Simulation summary

Within PET-OMAD-S (machine-learned potential), SrPtO$_{3}$ (No. 63) (remark: without LO-TO splitting) is found to have a highest phonon wavenumber at q = 0 (without LO–TO splitting) of 621 cm-1. MgZn2O3 (P31m) was studied in SOGGA, where its mean atomic volume equals 11.8 A^3/atom. Within r²SCAN, Zr$_{2}$S$_{3}$Te (No. 156) (in the unit cell of Pt$_{2}$S$_{3}$Te) is found to have a mean density of states in a window of roughly ±0.2 eV centred on E$_{F}$ of 0.189 states/eV per atom. Within MS-PBEl, BaAl (No. 221) (in the unit cell of BaMg) is found to have a mean density of states in a window of roughly ±0.2 eV centred on E$_{F}$ of 0.863 states/eV per atom and a Fermi-surface average of v$_{F}$ of 5.127 10⁵ m/s. Within LAK, Ru$_{2}$TiCN$_{2}$ (No. 139) is found to have a calculated band-gap energy of 0.00 eV. Sc$_{3}$CuNi$_{2}$ (No. 123) was studied in r²SCAN, where its product of resistivity and electron mean free path along the c direction equals 11.07 10⁻¹⁶ Ω m². Within optB88-vdW, HfRu2In (P4/mmm) is found to have an E$_{f}$ of -0.42 eV per atom. Within GGA-PBEsol, Rb3Cr3Se5S (Cm) is found to have an E$_{f}$ of -0.78 eV per atom. Within r²SCAN, NbSi$_{2}$C$_{3}$ (No. 119) is found to have a mean atomic volume of 11.7 A^3/atom. Within r²SCAN, L12 TiIr$_{3}$ (No. 221) (+2% equibiaxial strain in (001), other strain components zero) is found to have a mean density of states in a window of roughly ±0.2 eV centred on E$_{F}$ of 0.685 states/eV per atom, a Fermi-surface average of v$_{F}$ of 4.703 10⁵ m/s, a ΔE vs. the undeformed cell of 24.33 meV/atom and an average in-plane stress (σ$_{xx}$ + σ$_{yy}$)/2 (tensile > 0) of 12.89 GPa. Ti$_{6}$Nb$_{3}$NiPd$_{2}$ (No. 65) (sheared by +2.25% between the [100] and [001] axes) was studied in r²SCAN (remark: without LO-TO splitting), where its highest phonon wavenumber at q = 0 (without LO–TO splitting) equals 265 cm-1. Te (No. 148) (under 1.5 GPa) was studied in HSE06, where its calculated minimum direct band gap equals 1.150 eV. Experimentally, Te (P3121) at ambient pressure has a band gap of 0.33 eV (298 K). Na$_{2}$TeO$_{3}$ (No. 150) was studied in MACE-MPA-0 (machine-learned potential), where its min. optical phonon freq. at Γ (imag. as negative) equals -58.62 cm-1. Within SCAN, Ta$_{2}$Co (No. 140) (remark: doubtful: it includes the strain energy of another functional's geometry) is found to have an E$_{f}$ of -0.21 eV per atom. Within r²SCAN, VMo (No. 35) is found to have an electron-phonon coupling strength λ of 0.472 and an electron MFP at 300 K of 7.695 nm. Al2B4As3P3 (Cm) was studied in LDA, where its mean density of states in a window of roughly ±0.4 eV centred on E$_{F}$ equals 0.073 states/eV per atom. Na2AgF3 (Immm) was studied in r2SCAN+D4, where its hole effective mass m$_{h}$* harmonically averaged over directions equals 2.003 m_0. WNb (P21/m) was studied in HSE06, where its mean density of states in a window of roughly ±0.4 eV centred on E$_{F}$ equals 0.637 states/eV per atom. V$_{2}$CPb (No. 194) was studied in r²SCAN, where its mass per unit volume equals 9.321 g/cm^3, its average distance from each atom to its closest neighbor equals 2.284 Å, its a equals 3.187 Å, its c lattice constant equals 13.00 Å and its average of the 12 shortest interatomic distances from the Pb site equals 3.083 Å. Nb$_{2}$V$_{3}$Al (No. 166) (biaxially strained by -2.4% in the (11$\bar{2}$0) plane) was studied in HSE06, where its calculated band-gap energy equals 0.00 eV. Within r²SCAN, Ba2Ni2In (R-3m) (at 4 GPa) is found to have a mean density of states in a window of roughly ±0.2 eV centred on E$_{F}$ of 1.069 states/eV per atom. Ge3Bi2S6 (R3m) was studied in rVV10, where its min. optical phonon freq. at Γ (imag. as negative) equals 28.62 cm-1. Within GGA-PBEsol, Zr$_{3}$Pt$_{3}$Ge$_{2}$C (No. 119) (remark: without LO-TO splitting) is found to have a highest phonon wavenumber at q = 0 (without LO–TO splitting) of 258 cm-1. Mo$_{3}$Ru$_{2}$Ni (No. 187) was studied in HSE06, where its mean density of states in a window of roughly ±0.2 eV centred on E$_{F}$ equals 0.577 states/eV per atom. MgHg5Se4Te2 (P31m) was studied in r²SCAN, where its max. Γ phonon freq. (computed cell) equals 254.2 cm-1. Within Stillinger-Weber (force field), CdS (No. 160) is found to have a mean atomic volume of 24.8 A^3/atom. Experimentally, CdS (F-43m) has a volume of 24.81 Å³/atom (diffraction). Within HSE06, NaMg$_{2}$InSe$_{2}$S$_{2}$ (No. 42) is found to have a max. Γ phonon freq. (computed cell) of 322.2 cm-1 and a mixing enthalpy with respect to I$\bar{4}$2m NaMg$_{2}$InSe$_{4}$ and I$\bar{4}$2m NaMg$_{2}$InS$_{4}$ of 4.505 meV/atom. Within mBEEF, BaSrPdZn (No. 160) is found to have a mean density of states in a window of roughly ±0.2 eV centred on E$_{F}$ of 0.653 states/eV per atom. Within PET-OMAD-S (machine-learned potential), MoGaSb (No. 107) is found to have a K$_{0}$ of 148 GPa. Ti$_{2}$VAu (No. 40) was studied in GGA-PBEsol (remark: doubtful: the average over energy may be far from the value at the Fermi level itself, and can even change the other way), where its mean density of states in a window of roughly ±0.2 eV centred on E$_{F}$ equals 0.802 states/eV per atom. Within GGA-PBEsol, CrMn$_{2}$Ga (No. 225) (biaxially strained by -1.2% in the (001) plane) (remark: doubtful; without LO-TO splitting) is found to have a highest phonon wavenumber at q = 0 (without LO–TO splitting) of 289 cm-1. WTaS2Se2 (P-6m2) was studied in rVV10, where its E$_{f}$ equals -0.76 eV per atom.